DFT results

Task: estimate the Stillinger-Weber (force field) result for wurtzite zinc(II) sulfide (P63mc, hexagonal).
Answer: G_Hill 22.23 GPa, E_Hill 61.01 GPa, elastic stiffness c11 110.9 GPa, elastic stiffness c12 64.74 GPa, elastic stiffness c13 63.22 GPa and elastic stiffness c33 111.7 GPa
Experiment gives it a shear modulus of 33.3 GPa (single crystal), a Young's modulus of 87.3 GPa (single crystal), a C11 of 131.2 GPa, a C12 of 60 GPa (single crystal, ultrasonic), a C13 of 50.9 GPa and a C33 of 140 GPa (single crystal, ultrasonic).

Task: estimate the SevenNet-l3i5 (machine-learned potential) result for Pd4GeHf (P-6m2, hexagonal).
Answer: G_Hill 12.57 GPa, E_Hill 36.67 GPa, elastic stiffness c11 181.1 GPa, elastic stiffness c12 171.9 GPa, elastic stiffness c13 101.6 GPa and elastic stiffness c33 211.7 GPa

Q: What does PET-OMat-S (machine-learned potential) give for MgSnN2 (magnesium tin nitride) (P3m1, trigonal) (constrained to the MgGeN2 lattice)?
A: The G_Hill is 50.24 GPa, the E_Hill is 139.9 GPa, the elastic stiffness c11 is 311.5 GPa, the elastic stiffness c12 is 196.6 GPa, the elastic stiffness c13 is 157.5 GPa and the elastic stiffness c33 is 314.7 GPa.

Q: What does GGA-PBE give for the cesium sodium chromium fluoride Cs2NaCrF6 (Fm-3m, cubic)?
A: The G_Hill is 17.24 GPa, the E_Hill is 44.63 GPa, the elastic stiffness c11 is 50.75 GPa, the elastic stiffness c12 is 28.90 GPa, the elastic stiffness c44 is 23.40 GPa and the highest spin moment of any atom is 2.809 μ_B.